Relaxed structures from a DFT study of C on Se's site in Sb2Se3 (Pnma)

They can include metastable forms and reference structures, such as a clean host or a free molecule. Learned potentials proposed many of the starting structures, and made any amorphous part.

A periodic cell (CSb48Se71, charge +4), relaxed in r2SCAN+rVV10:
120
Lattice="0 11.9659 11.609 0 11.9659 -11.609 -12.0115 0 11.609" pbc="T T T"
Se -0.642 10.915 -7.309
Se -0.604 14.908 -7.293
Sb -1.763 8.886 -5.381
Sb -1.758 12.93 -5.336
Sb -6.321 10.823 -3.856
Se -2.545 6.89 -3.569
Se -2.599 10.912 -3.576
Se -2.56 14.94 -3.57
Sb -0.349 2.916 -1.969
Sb -0.382 6.895 -2.012
Sb -0.434 10.902 -2.045
Sb -0.387 14.922 -2.026
Sb -0.352 18.909 -1.976
Se -5.314 8.823 -1.494
Se -5.316 12.807 -1.494
Se -1.517 4.891 -0.609
Se -1.545 8.879 -0.626
Se -1.535 12.939 -0.632
Se -1.534 16.951 -0.611
Se -1.473 20.934 -0.599
Sb -7.75 8.785 -0.493
Sb -7.745 12.758 -0.474
Sb -4.26 10.813 0.242
Sb -4.193 14.783 0.428
Sb -4.185 6.868 0.474
Sb -4.129 18.751 0.634
Se -10.365 10.901 0.67
Se -6.645 6.719 1.336
Se -6.627 14.876 1.379
Se -6.574 10.812 1.458
Sb -11.539 12.905 2.017
Se -3.473 8.777 2.207
Se -3.44 12.871 2.167
Se -3.511 4.805 2.311
Se -3.512 16.812 2.323
Se -3.466 20.785 2.341
Se -9.434 8.92 3.618
Sb -5.632 12.823 3.594
Se -9.389 12.905 3.637
Se -9.43 16.864 3.578
Sb -5.634 8.858 3.724
Sb -5.755 20.812 3.915
Sb -5.747 4.861 3.951
Sb -5.735 16.775 3.973
Se -0.616 10.927 4.243
Se -0.617 6.934 4.286
Se -0.621 14.906 4.277
Se -0.642 18.886 4.322
Se -4.528 10.873 5.043
Se -4.474 22.817 5.124
Se -4.485 2.847 5.178
Se -4.53 6.857 5.175
Se -4.54 14.769 5.163
Se -4.483 18.813 5.176
Sb -10.285 6.904 5.387
Sb -10.29 10.891 5.364
Sb -10.254 14.947 5.382
Sb -10.26 18.931 5.366
Sb -1.732 4.98 6.237
Sb -1.688 8.951 6.215
Sb -1.682 12.93 6.208
Sb -1.734 16.864 6.245
Se -7.527 20.839 6.374
Se -7.499 4.784 6.461
Se -7.498 16.883 6.465
Se -7.759 9.091 6.693
Se -11.371 4.906 7.302
Se -11.424 8.922 7.316
Se -11.373 16.924 7.299
Se -11.421 12.92 7.367
Sb -6.301 2.786 7.73
Sb -6.304 18.871 7.744
Sb -6.31 6.658 8.032
Se -2.516 6.975 8.039
Se -2.514 14.864 8.05
Sb -6.345 15.005 8.023
C -7.578 10.263 8.094
Se -2.296 10.937 8.068
Sb -5.464 10.659 8.278
Se -8.889 10.833 9.226
Se -8.523 2.74 9.285
Se -8.617 14.727 9.28
Se -8.51 18.847 9.303
Se -8.49 22.774 9.315
Se -8.581 6.824 9.351
Sb -0.185 10.916 9.717
Se -5.413 4.871 9.94
Se -5.41 16.692 9.868
Se -5.432 12.709 9.981
Se -5.383 8.758 10.115
Se -1.461 12.863 11.031
Sb -7.811 4.675 11.069
Sb -7.776 16.804 11.108
Sb -7.807 12.779 11.181
Sb -7.782 8.606 11.332
Se -10.417 2.937 12.216
Se -10.427 6.926 12.207
Sb -4.19 10.821 12.245
Se -10.453 10.923 12.205
Sb -4.133 14.821 12.219
Se -10.44 14.924 12.183
Se -10.415 18.896 12.215
Se -6.661 14.754 12.92
Se -6.67 6.821 13.023
Se -6.661 10.805 13.088
Sb -11.621 12.923 13.547
Sb -11.578 4.92 13.611
Sb -11.62 8.927 13.573
Sb -11.606 16.903 13.559
Sb -11.583 20.88 13.604
Se -3.469 12.834 13.95
Se -9.456 8.905 15.132
Se -9.459 12.931 15.122
Se -9.46 16.93 15.161
Sb -5.77 12.83 15.515
Sb -10.253 10.945 16.92
Sb -10.251 14.905 16.939
Se -7.534 12.77 17.978
Se -11.311 12.916 18.844
Se -11.319 8.926 18.85

A periodic cell (CSb24Se35, charge +4), relaxed in r2SCAN+rVV10 with forces of up to 0.11 eV/Å left:
60
Lattice="0 0 -11.609 0 -11.9659 0 -12.0115 0 0" pbc="T T T"
Sb -4.224 -8.983 -11.127
Sb -4.217 -1.019 -11.142
Se -10.452 -9.039 -10.897
Se -10.442 -4.989 -10.862
Sb -4.08 -5.008 -10.908
Se -10.441 -0.955 -10.93
Se -6.643 -5.028 -10.325
Sb -0.031 -10.979 -10.14
Se -6.6 -8.927 -10.11
Se -6.585 -1.093 -10.101
Sb -11.648 -6.995 -9.519
Sb -11.609 -2.966 -9.516
Se -3.41 -10.987 -9.369
Se -3.429 -3.048 -9.251
Se -3.441 -6.98 -9.245
Se -8.913 -10.987 -8.563
Se -9.466 -7.057 -7.963
Sb -5.566 -10.979 -7.895
Se -9.438 -2.873 -7.95
Sb -5.681 -7.008 -7.622
Sb -5.674 -2.978 -7.647
Se -0.571 -4.955 -7.25
Se -0.641 -8.987 -7.222
Se -0.603 -0.904 -7.171
C -9.791 -10.962 -7.096
Se -4.483 -9.026 -6.413
Se -4.488 -0.964 -6.427
Sb -10.149 -4.957 -6.322
Se -4.435 -4.984 -6.342
Sb -10.379 -8.977 -6.012
Sb -10.346 -0.941 -5.953
Sb -1.8 -10.9 -5.377
Sb -1.711 -6.893 -5.321
Sb -1.715 -2.935 -5.336
Se -7.465 -7.072 -5.115
Se -7.444 -3.015 -5.124
Se -11.441 -10.927 -4.199
Se -11.332 -6.927 -4.225
Se -11.337 -2.987 -4.208
Sb -6.298 -5.045 -3.88
Sb -6.281 -8.875 -3.493
Se -2.51 -8.907 -3.515
Se -2.414 -4.939 -3.503
Sb -6.274 -1.205 -3.494
Se -2.524 -0.969 -3.529
Se -8.59 -9.116 -2.299
Se -8.54 -5.025 -2.273
Se -8.574 -0.933 -2.298
Sb -0.331 -1.062 -2.06
Sb -0.316 -8.781 -2.045
Sb -0.294 -4.901 -1.846
Se -5.4 -7.113 -1.671
Se -5.384 -2.938 -1.659
Se -5.284 -11 -1.424
Se -1.563 -10.902 -0.721
Se -1.484 -6.893 -0.558
Sb -7.787 -6.983 -0.49
Sb -7.769 -3.105 -0.473
Se -1.492 -2.927 -0.546
Sb -7.71 -11.019 -0.44

A periodic cell (CSb48Se71, charge +3, atomic moments summing to 0.6 μB), relaxed in r2SCAN+rVV10:
120
Lattice="0 11.9659 11.609 0 11.9659 -11.609 -12.0115 0 11.609" pbc="T T T"
Sb -0.027 12.975 -10.113
Se -0.632 10.997 -7.273
Se -0.622 14.938 -7.279
Sb -1.788 8.983 -5.392
Sb -1.744 12.964 -5.335
Sb -6.36 10.945 -3.86
Se -2.459 7.03 -3.561
Se -2.513 10.94 -3.554
Se -2.51 15.011 -3.562
Se -8.537 10.96 -2.289
Sb -0.279 3.074 -2.184
Sb -0.326 10.983 -1.992
Sb -0.332 14.948 -1.997
Sb -0.327 6.978 -1.885
Sb -0.339 18.952 -1.891
Se -5.342 12.965 -1.558
Se -5.358 8.964 -1.53
Se -5.361 16.965 -1.521
Se -1.516 12.97 -0.671
Se -1.482 20.97 -0.652
Se -1.482 4.973 -0.644
Se -1.525 8.987 -0.593
Se -1.536 16.959 -0.594
Sb -7.749 8.946 -0.504
Sb -7.728 12.96 -0.509
Sb -4.256 10.932 0.345
Sb -4.252 15.007 0.346
Sb -4.254 6.981 0.417
Sb -4.26 18.949 0.43
Se -10.401 11.059 0.796
Se -6.649 6.968 1.452
Se -6.598 10.991 1.487
Se -6.595 14.932 1.487
Se -3.301 12.965 2.109
Se -3.464 4.993 2.236
Se -3.475 8.977 2.216
Se -3.471 16.952 2.223
Se -3.467 20.945 2.233
Se -9.494 8.957 3.586
Sb -5.411 12.975 3.601
Se -9.479 16.984 3.589
Sb -5.642 5.01 3.83
Sb -5.632 9.015 3.793
Sb -5.631 16.935 3.798
Sb -5.643 20.944 3.83
Se -0.605 7.011 4.284
Se -0.622 10.974 4.3
Se -0.622 14.97 4.305
Se -0.619 18.921 4.297
Se -4.457 3.013 5.178
Se -4.46 7.007 5.165
Se -4.467 11.004 5.169
Se -4.469 14.932 5.174
Se -4.457 18.941 5.16
Sb -10.191 19.058 5.247
Se -4.453 22.938 5.178
Sb -10.2 6.886 5.251
Se -7.881 12.939 5.28
Sb -10.386 10.739 5.546
Sb -10.38 15.198 5.552
Sb -1.781 4.991 6.206
Sb -1.719 8.958 6.215
Sb -1.721 12.974 6.154
Sb -1.715 16.994 6.225
Se -7.537 0.992 6.404
Se -7.53 5.008 6.392
Se -7.538 9.044 6.419
Se -7.53 16.866 6.408
Se -7.529 20.903 6.391
C -7.155 12.951 6.896
Se -11.345 8.957 7.244
Se -11.343 17 7.247
Se -11.354 4.979 7.318
Se -11.39 12.977 7.385
Sb -6.359 2.995 7.749
Sb -6.372 7.026 7.741
Sb -6.371 18.881 7.743
Sb -6.361 11.063 7.837
Sb -6.356 14.84 7.828
Se -2.458 6.946 8.036
Se -2.482 10.978 8.026
Se -2.493 14.955 8.027
Se -8.54 3.001 9.325
Se -8.53 6.981 9.344
Se -8.544 11.002 9.332
Se -8.541 14.914 9.322
Se -8.535 18.946 9.334
Sb -0.26 10.88 9.417
Se -5.343 8.967 10.093
Se -5.388 12.965 10.054
Se -5.338 16.954 10.081
Se -1.498 12.964 10.849
Sb -7.753 5.001 11.11
Sb -7.709 16.953 11.148
Sb -7.712 8.961 11.164
Sb -7.758 12.956 11.171
Sb -4.252 10.951 12.059
Sb -4.247 14.992 12.064
Se -10.48 6.954 12.248
Se -10.454 10.982 12.206
Se -10.441 14.966 12.21
Se -10.474 18.988 12.247
Se -10.393 2.909 12.402
Se -6.656 6.99 13.077
Se -6.637 10.974 13.081
Se -6.638 14.959 13.076
Sb -11.678 8.992 13.54
Sb -11.672 16.96 13.532
Sb -11.656 4.958 13.639
Sb -11.624 12.98 13.565
Sb -11.672 20.986 13.63
Se -3.486 12.965 13.847
Se -9.461 9.023 15.092
Se -9.454 12.967 15.136
Se -9.452 16.92 15.091
Sb -5.646 12.976 15.443
Sb -10.239 10.994 16.941
Sb -10.232 14.947 16.934
Se -11.359 8.993 18.924
Se -11.364 12.972 18.88

A periodic cell (CSb24Se35, charge +4), relaxed in HSE06:
60
Lattice="0 0 -11.609 0 -11.9659 0 -12.0115 0 0" pbc="T T T"
Sb -4.297 -1.2 -11.131
Se -10.478 -0.81 -11.085
Sb -4.171 -9.015 -10.979
Se -10.483 -8.824 -11.04
Sb -4.183 -5.05 -11.045
Se -10.456 -4.823 -11.043
Se -6.711 -5.192 -10.33
Se -6.664 -9.102 -10.237
Se -6.734 -1.109 -10.21
Sb -11.573 -10.804 -9.656
Sb -11.571 -6.809 -9.646
Sb -11.564 -2.845 -9.618
Se -3.57 -11.083 -9.315
Se -3.595 -7.085 -9.272
Se -3.628 -3.065 -9.326
Sb -5.865 -10.94 -8.079
Se -9.484 -10.789 -8.023
Se -9.514 -6.803 -8.017
Se -9.487 -2.799 -8.022
Sb -5.844 -7.044 -7.657
Sb -5.895 -3.074 -7.672
Se -0.675 -8.767 -7.362
Se -0.628 -4.761 -7.353
Se -0.622 -0.808 -7.338
Se -4.716 -9.084 -6.516
Se -4.512 -5.048 -6.55
Se -4.679 -1.003 -6.538
Sb -10.374 -8.776 -6.251
Sb -10.314 -0.803 -6.25
Sb -10.317 -4.788 -6.245
Sb -1.764 -10.672 -5.481
Sb -1.706 -2.751 -5.452
Sb -1.765 -6.733 -5.401
Se -7.59 -7.065 -5.202
Se -7.453 -3.092 -5.109
Se -11.468 -10.771 -4.371
Se -11.429 -6.782 -4.359
Se -11.409 -2.8 -4.348
Sb -5.237 -1.991 -4.031
Sb -6.416 -5.165 -3.861
Se -2.587 -8.755 -3.67
Se -2.558 -4.775 -3.651
Sb -6.445 -8.887 -3.648
Se -2.531 -0.726 -3.65
C -6.426 -0.627 -2.754
Se -8.193 -0.938 -2.473
Se -8.699 -9.154 -2.334
Se -8.567 -5.135 -2.303
Sb -0.474 -4.778 -2.056
Sb -0.49 -8.768 -2.039
Sb -0.471 -0.771 -1.93
Se -5.584 -11.294 -1.749
Se -5.527 -7.31 -1.737
Se -5.33 -3.237 -1.42
Se -1.58 -6.771 -0.658
Se -1.605 -10.736 -0.619
Sb -7.927 -7.193 -0.621
Se -1.59 -2.783 -0.63
Sb -7.734 -3.361 -0.381
Sb -7.94 -11.119 -0.314

A periodic cell (CSb24Se35, charge +3, net moment 1 μB), relaxed in HSE06:
60
Lattice="0 0 -11.609 0 -11.9659 0 -12.0115 0 0" pbc="T T T"
Sb -4.331 -1.197 -11.216
Se -10.469 -0.843 -11.068
Sb -4.172 -9.001 -10.976
Se -10.489 -8.828 -11.017
Sb -4.242 -5.065 -11.042
Se -10.489 -4.862 -11.018
Se -6.726 -5.169 -10.282
Se -6.649 -9.095 -10.231
Se -6.72 -1.108 -10.195
Sb -11.563 -10.823 -9.647
Sb -11.633 -6.832 -9.648
Sb -11.58 -2.869 -9.607
Se -3.548 -11.071 -9.353
Se -3.617 -3.081 -9.36
Se -3.578 -7.074 -9.262
Sb -5.808 -10.933 -8.072
Se -9.482 -10.811 -8.015
Se -9.544 -6.816 -8.035
Se -9.488 -2.82 -8.033
Sb -5.827 -7.053 -7.675
Sb -5.844 -3.091 -7.735
Se -0.671 -8.799 -7.347
Se -0.633 -4.774 -7.344
Se -0.62 -0.819 -7.313
Se -4.627 -1.022 -6.585
Se -4.697 -9.087 -6.496
Se -4.526 -5.058 -6.518
Sb -10.365 -8.779 -6.252
Sb -10.31 -4.815 -6.261
Sb -10.309 -0.834 -6.236
Sb -1.756 -10.693 -5.454
Sb -1.764 -6.748 -5.381
Sb -1.71 -2.752 -5.422
Se -7.592 -7.072 -5.195
Se -7.475 -3.079 -5.127
Se -11.449 -10.786 -4.363
Se -11.418 -6.794 -4.361
Se -11.401 -2.817 -4.336
Sb -5.316 -1.921 -4.055
Sb -6.433 -5.154 -3.883
Sb -6.471 -8.917 -3.587
Se -2.57 -8.767 -3.645
Se -2.543 -4.792 -3.632
Se -2.505 -0.745 -3.628
C -6.471 -0.495 -2.93
Se -8.206 -0.975 -2.426
Se -8.716 -9.117 -2.288
Se -8.577 -5.092 -2.302
Sb -0.465 -8.782 -2.024
Sb -0.455 -4.79 -2.03
Sb -0.432 -0.784 -1.935
Se -5.596 -11.263 -1.755
Se -5.534 -7.271 -1.732
Se -5.349 -3.215 -1.422
Se -1.584 -6.788 -0.659
Se -1.587 -10.755 -0.626
Sb -7.906 -7.108 -0.576
Se -1.581 -2.788 -0.638
Sb -7.755 -3.214 -0.453
Sb -7.917 -11.14 -0.35

A periodic cell (CSb24Se35, charge +2), relaxed in HSE06 with forces of up to 0.22 eV/Å left:
60
Lattice="0 0 -11.609 0 -11.9659 0 -12.0115 0 0" pbc="T T T"
Sb -4.32 -1.063 -11.279
Sb -4.307 -8.916 -11.249
Sb -4.322 -4.987 -11.217
Se -10.558 -5.019 -10.916
Se -10.501 -0.971 -10.919
Se -10.469 -9.099 -10.828
Sb -0.061 -11.013 -10.151
Se -6.681 -5 -10.151
Se -6.626 -1.005 -10.151
Se -6.606 -8.997 -10.109
Sb -11.742 -7.05 -9.605
Sb -11.747 -2.986 -9.632
Se -3.377 -10.984 -9.508
Se -3.506 -6.979 -9.407
Se -3.511 -2.996 -9.422
Se -9.563 -2.975 -8.078
Sb -5.482 -10.95 -8.007
Se -9.571 -7.019 -8.05
Sb -5.637 -6.989 -7.853
Sb -5.632 -2.971 -7.852
Se -0.635 -8.996 -7.267
Se -0.643 -4.987 -7.325
Se -0.631 -0.938 -7.274
Se -7.958 -10.961 -6.5
Se -4.546 -9.008 -6.449
Sb -10.223 -4.984 -6.429
Se -4.54 -4.972 -6.443
Se -4.56 -0.956 -6.432
Sb -10.394 -1.24 -6.071
Sb -10.402 -8.739 -6.031
Sb -1.755 -10.93 -5.441
Sb -1.806 -6.918 -5.44
Sb -1.812 -2.956 -5.429
Se -7.613 -7.099 -5.239
Se -7.634 -2.993 -5.206
C -7.255 -11.02 -4.843
Se -11.412 -6.922 -4.371
Se -11.416 -3.005 -4.364
Se -11.458 -10.963 -4.252
Sb -6.449 -0.904 -3.953
Sb -6.453 -9.174 -3.91
Sb -6.496 -5.049 -3.927
Se -2.513 -8.929 -3.606
Se -2.389 -4.956 -3.614
Se -2.501 -1.009 -3.605
Se -8.57 -9.04 -2.287
Se -8.56 -0.971 -2.289
Sb -0.342 -8.892 -2.169
Se -8.58 -5.019 -2.245
Sb -0.319 -1.033 -2.164
Sb -0.354 -4.966 -1.816
Se -5.4 -10.977 -1.536
Se -5.389 -6.978 -1.507
Se -5.388 -3.032 -1.51
Se -1.52 -10.937 -0.801
Se -1.545 -6.967 -0.649
Se -1.525 -2.956 -0.635
Sb -7.764 -11.016 -0.513
Sb -7.75 -7.007 -0.524
Sb -7.739 -3.043 -0.497

A periodic cell (CSb24Se35, charge +1, net moment 1 μB), relaxed in HSE06 with forces of up to 0.22 eV/Å left:
60
Lattice="0 0 -11.609 0 -11.9659 0 -12.0115 0 0" pbc="T T T"
Sb -4.342 -4.987 -11.256
Sb -4.309 -1.036 -11.258
Sb -4.299 -8.94 -11.236
Se -10.56 -5.03 -10.909
Se -10.502 -0.981 -10.902
Se -10.472 -9.095 -10.825
Se -6.673 -4.998 -10.153
Se -6.632 -1.006 -10.157
Sb -0.07 -11.014 -10.149
Se -6.623 -8.986 -10.139
Sb -11.724 -7.052 -9.578
Sb -11.728 -2.995 -9.61
Se -3.364 -10.979 -9.521
Se -3.506 -6.994 -9.42
Se -3.502 -2.985 -9.433
Se -9.555 -2.976 -8.052
Sb -5.534 -10.963 -8.021
Se -9.555 -7.029 -8.028
Sb -5.623 -6.984 -7.854
Sb -5.613 -2.974 -7.852
Se -0.631 -4.987 -7.318
Se -0.533 -9.023 -7.232
Se -0.527 -0.931 -7.241
Se -8.151 -10.952 -6.598
Se -4.568 -9.011 -6.455
Sb -10.222 -4.991 -6.399
Se -4.526 -4.974 -6.449
Se -4.561 -0.956 -6.443
Sb -10.288 -8.774 -5.973
Sb -10.281 -1.208 -6.007
Sb -1.71 -10.935 -5.46
Sb -1.781 -6.927 -5.424
Sb -1.782 -2.943 -5.419
Se -7.621 -7.076 -5.237
Se -7.631 -3.001 -5.223
C -7.348 -11.01 -4.91
Se -11.424 -6.907 -4.324
Se -11.427 -3.035 -4.314
Se -11.427 -10.964 -4.242
Sb -6.505 -9.216 -3.987
Sb -6.513 -0.847 -4.015
Sb -6.511 -5.037 -3.881
Se -2.487 -8.945 -3.616
Se -2.455 -4.96 -3.62
Se -2.487 -1.001 -3.608
Se -8.586 -9.018 -2.278
Se -8.585 -0.991 -2.271
Sb -0.328 -8.876 -2.157
Se -8.598 -5.01 -2.236
Sb -0.306 -1.055 -2.163
Sb -0.396 -4.967 -1.874
Se -5.407 -10.974 -1.552
Se -5.4 -6.971 -1.514
Se -5.4 -3.029 -1.516
Se -1.507 -10.942 -0.805
Se -1.556 -6.974 -0.655
Se -1.529 -2.95 -0.64
Sb -7.773 -11.003 -0.537
Sb -7.757 -7.017 -0.51
Sb -7.746 -3.017 -0.488

A periodic cell (CSb24Se35), relaxed in HSE06 with forces of up to 0.22 eV/Å left:
60
Lattice="0 0 -11.609 0 -11.9659 0 -12.0115 0 0" pbc="T T T"
Sb -4.356 -4.958 -11.382
Sb -4.319 -9.038 -11.179
Sb -4.31 -0.881 -11.202
Se -10.491 -9.118 -10.754
Se -10.526 -5.04 -10.837
Se -10.51 -0.968 -10.83
Se -6.7 -4.977 -10.294
Se -6.69 -8.94 -10.201
Se -6.693 -1.028 -10.244
Sb -0.132 -11.021 -10.083
Se -3.533 -10.963 -9.454
Sb -11.695 -7.055 -9.503
Se -3.497 -6.93 -9.505
Sb -11.694 -3.01 -9.542
Se -3.502 -3.008 -9.524
Se -9.545 -2.982 -7.959
Se -9.537 -7.039 -7.942
Sb -5.551 -6.937 -7.894
Sb -5.549 -2.964 -7.891
Sb -5.786 -10.939 -7.375
Se -0.611 -4.991 -7.223
Se -0.467 -9.042 -7.126
Se -0.475 -0.936 -7.139
Se -8.679 -10.965 -6.889
Se -4.385 -8.872 -6.457
Se -4.467 -4.936 -6.49
Se -4.354 -1.036 -6.483
Sb -10.213 -5.008 -6.305
Sb -10.22 -8.834 -5.862
Sb -10.227 -1.181 -5.897
C -7.214 -10.979 -5.529
Sb -1.66 -10.96 -5.388
Se -7.538 -7.048 -5.285
Sb -1.745 -6.965 -5.297
Se -7.541 -2.951 -5.278
Sb -1.741 -2.964 -5.295
Se -11.393 -10.974 -4.157
Sb -6.606 -9.244 -4.204
Se -11.43 -6.887 -4.162
Se -11.425 -3.077 -4.158
Sb -6.597 -0.744 -4.218
Sb -6.433 -5.002 -3.736
Se -2.456 -8.968 -3.524
Se -2.5 -4.973 -3.525
Se -2.464 -0.994 -3.524
Se -8.614 -9.069 -2.396
Se -8.601 -0.903 -2.401
Se -8.614 -4.994 -2.312
Sb -0.289 -8.854 -2.069
Sb -0.282 -1.091 -2.071
Sb -0.402 -4.973 -1.841
Se -5.435 -6.98 -1.66
Se -5.431 -2.991 -1.668
Se -5.384 -10.946 -1.523
Se -1.508 -10.946 -0.748
Sb -7.775 -10.983 -0.588
Sb -7.737 -7.05 -0.557
Se -1.533 -6.984 -0.58
Sb -7.735 -2.951 -0.552
Se -1.519 -2.95 -0.57

A periodic cell (CSb24Se35, charge -1, net moment 1 μB), relaxed in HSE06:
60
Lattice="0 0 -11.609 0 -11.9659 0 -12.0115 0 0" pbc="T T T"
Sb -4.367 -4.978 -11.343
Sb -4.258 -9.056 -11.082
Sb -4.236 -0.9 -11.092
Se -10.498 -5.02 -10.952
Se -10.491 -8.998 -10.948
Se -10.49 -1.038 -10.946
Se -6.677 -8.942 -10.186
Se -6.677 -4.981 -10.195
Se -6.666 -1.049 -10.216
Sb -11.662 -10.999 -9.619
Sb -11.673 -7.008 -9.619
Sb -11.668 -3.025 -9.616
Se -3.622 -10.974 -9.36
Se -3.498 -6.972 -9.423
Se -3.489 -2.989 -9.434
Se -9.522 -10.983 -8.027
Se -9.551 -6.992 -8.036
Se -9.541 -3.013 -8.034
Sb -5.603 -6.957 -7.855
Sb -5.58 -2.953 -7.843
Se -0.63 -8.974 -7.278
Se -0.625 -4.983 -7.264
Se -0.619 -0.994 -7.273
Sb -6.052 -10.964 -6.973
Se -4.45 -8.933 -6.469
Se -4.492 -4.95 -6.476
Se -4.407 -0.989 -6.454
Sb -10.281 -8.964 -6.254
Sb -10.268 -1.053 -6.252
Sb -10.271 -5.012 -6.219
Sb -1.739 -6.951 -5.358
Sb -1.723 -2.976 -5.36
Sb -1.706 -10.944 -5.337
Se -7.554 -7.115 -5.238
Se -7.552 -2.918 -5.23
C -6.828 -10.994 -4.952
Se -11.368 -10.967 -4.293
Se -11.38 -6.974 -4.349
Se -11.369 -2.999 -4.343
Sb -6.417 -9.16 -3.87
Sb -6.419 -0.867 -3.879
Sb -6.507 -5.019 -3.815
Se -2.461 -8.953 -3.56
Se -2.475 -4.97 -3.576
Se -2.459 -0.987 -3.56
Se -8.539 -9.073 -2.291
Se -8.616 -5.003 -2.287
Se -8.538 -0.924 -2.295
Sb -0.327 -8.936 -1.999
Sb -0.349 -4.953 -1.967
Sb -0.324 -0.963 -2.007
Se -5.406 -6.935 -1.556
Se -5.398 -3.051 -1.581
Se -5.388 -10.966 -1.463
Se -1.472 -10.928 -0.662
Se -1.527 -6.939 -0.662
Se -1.518 -2.956 -0.663
Sb -7.728 -7.052 -0.492
Sb -7.717 -2.968 -0.492
Sb -7.732 -10.996 -0.423

A periodic cell (CSb24Se35, charge -2), relaxed in HSE06:
60
Lattice="0 0 -11.609 0 -11.9659 0 -12.0115 0 0" pbc="T T T"
Sb -4.389 -4.969 -11.402
Sb -4.248 -9.045 -11.065
Sb -4.241 -0.9 -11.071
Se -10.508 -9.001 -10.936
Se -10.514 -5.026 -10.939
Se -10.506 -1.042 -10.932
Se -6.671 -8.95 -10.187
Se -6.675 -4.984 -10.222
Se -6.664 -1.033 -10.19
Sb -11.672 -11.004 -9.604
Sb -11.689 -7.011 -9.597
Sb -11.68 -3.034 -9.592
Se -3.589 -10.966 -9.354
Se -3.496 -6.972 -9.428
Se -3.49 -2.995 -9.439
Se -9.519 -10.984 -8.027
Se -9.554 -7 -8.039
Se -9.547 -3.01 -8.037
Sb -5.587 -6.944 -7.827
Sb -5.566 -2.96 -7.826
Se -0.61 -8.977 -7.268
Se -0.613 -4.991 -7.266
Se -0.606 -1.004 -7.267
Sb -6.056 -10.953 -6.9
Se -4.462 -4.962 -6.466
Se -4.456 -8.852 -6.406
Se -4.397 -1.053 -6.435
Sb -10.254 -8.978 -6.241
Sb -10.241 -5.021 -6.209
Sb -10.246 -1.051 -6.241
Sb -1.732 -6.959 -5.365
Sb -1.714 -2.98 -5.366
Sb -1.705 -10.949 -5.339
Se -7.605 -7.03 -5.267
Se -7.594 -2.963 -5.273
C -6.874 -10.98 -4.98
Se -11.366 -6.976 -4.351
Se -11.363 -10.97 -4.299
Se -11.355 -3.001 -4.34
Sb -6.434 -9.209 -3.92
Sb -6.566 -5.002 -3.89
Sb -6.426 -0.791 -3.934
Se -2.443 -8.96 -3.563
Se -2.466 -4.975 -3.575
Se -2.444 -0.986 -3.565
Se -8.556 -9.074 -2.285
Se -8.62 -4.989 -2.27
Se -8.548 -0.934 -2.291
Sb -0.308 -8.938 -1.993
Sb -0.34 -4.957 -1.972
Sb -0.307 -0.968 -2.003
Se -5.404 -6.946 -1.556
Se -5.398 -3.029 -1.557
Se -5.39 -10.978 -1.48
Se -1.468 -10.931 -0.67
Se -1.527 -6.945 -0.674
Se -1.517 -2.958 -0.674
Sb -7.74 -10.999 -0.451
Sb -7.721 -7.065 -0.49
Sb -7.725 -2.962 -0.49

A periodic cell (CSb24Se35, charge +4), relaxed in DD-RSH-CAM:
60
Lattice="0 0 -11.609 0 -11.9659 0 -12.0115 0 0" pbc="T T T"
Se -10.459 -4.821 -11.051
Sb -4.293 -1.198 -11.131
Se -10.48 -0.814 -11.095
Sb -4.167 -9.011 -10.984
Se -10.483 -8.822 -11.047
Sb -4.18 -5.054 -11.041
Se -6.717 -5.196 -10.324
Se -6.668 -9.1 -10.234
Se -6.738 -1.109 -10.198
Sb -11.583 -10.804 -9.659
Sb -11.583 -6.809 -9.649
Sb -11.58 -2.846 -9.619
Se -3.566 -11.084 -9.311
Se -3.582 -7.086 -9.262
Se -3.619 -3.066 -9.319
Sb -5.872 -10.944 -8.087
Se -9.476 -10.789 -8.027
Se -9.512 -6.803 -8.022
Se -9.486 -2.799 -8.029
Sb -5.852 -7.047 -7.653
Sb -5.904 -3.07 -7.671
Se -0.68 -8.766 -7.367
Se -0.632 -4.762 -7.356
Se -0.623 -0.806 -7.341
Se -4.72 -9.09 -6.506
Se -4.511 -5.05 -6.546
Se -4.669 -1 -6.541
Sb -10.369 -8.777 -6.251
Sb -10.309 -4.786 -6.245
Sb -10.306 -0.804 -6.248
Sb -1.774 -10.672 -5.482
Sb -1.712 -2.752 -5.452
Sb -1.77 -6.733 -5.402
Se -7.594 -7.072 -5.209
Se -7.46 -3.089 -5.117
Se -11.468 -10.772 -4.366
Se -11.426 -6.782 -4.354
Se -11.406 -2.799 -4.342
Sb -5.227 -1.991 -4.035
Sb -6.41 -5.166 -3.865
Sb -6.44 -8.902 -3.654
Se -2.592 -8.754 -3.664
Se -2.562 -4.774 -3.645
Se -2.54 -0.724 -3.642
C -6.418 -0.631 -2.757
Se -8.19 -0.944 -2.475
Se -8.705 -9.158 -2.342
Se -8.572 -5.129 -2.307
Sb -0.462 -4.775 -2.056
Sb -0.479 -8.765 -2.036
Sb -0.46 -0.768 -1.921
Se -5.578 -11.293 -1.75
Se -5.516 -7.306 -1.746
Se -5.326 -3.239 -1.421
Se -1.606 -10.732 -0.608
Sb -7.926 -7.192 -0.623
Se -1.579 -6.767 -0.65
Se -1.589 -2.78 -0.623
Sb -7.741 -3.352 -0.38
Sb -7.947 -11.118 -0.318
